B2 NiSi (Pm-3m); DFT-PBEsol; cell volume per atom 11 Å3/atom; vs observed: NiSi (Pnma): volume = 12.10 Å³/atom (diffraction)
ordered AlP$_{0.5}$As$_{0.5}$ (No. 160); DFT-r2SCAN; cell volume per atom 22 Å3/atom
Fe6CuSn4 (R-3m), at 20 GPa; PET-OMat-S (machine-learned potential); cell volume per atom 14 Å3/atom
wurtzite InP; PET-MAD-S 1.6 (machine-learned potential); cell volume per atom 26 Å3/atom; vs observed: InP (F-43m): volume = 25.27 Å³/atom (diffraction)
CuBiH$_{4}$ (No. 65), at 4 gigapascals; PBE+D3(BJ); cell volume per atom 10 Å3/atom
MoIr (No. 166); PW91; cell volume per atom 15 Å3/atom; vs observed: MoIr (Pmma): volume = 14.64 Å³/atom (diffraction)
ordered Sn$_{0.5}$Ge$_{0.5}$S$_{0.25}$Se$_{0.75}$ (No. 6); DFT (LDA); cell volume per atom 23 Å3/atom
Fe$_{6}$Co$_{5}$Ni (No. 65), biaxially strained by +0.5% in the (001) plane; CHGNet 0.3.0 (machine-learned potential) (remark: doubtful: it relaxed to a cell whose proportions differ from the given one's by over 8%); cell volume per atom 11 Å3/atom
Ti2IrPtSi4 (Pm), +1% uniaxial strain along [010]; DFT-PBE; cell volume per atom 15 Å3/atom
Ti$_{2}$PN (No. 123), at 3 gigapascals; MACE-MPA-0 (machine-learned potential); cell volume per atom 12 Å3/atom
TiAlN (I-4m2); DFT-PBE; cell volume per atom 12 Å3/atom
FeIr$_{3}$ (No. 221); DFT-PBE (remark: not the ground state); cell volume per atom 14 Å3/atom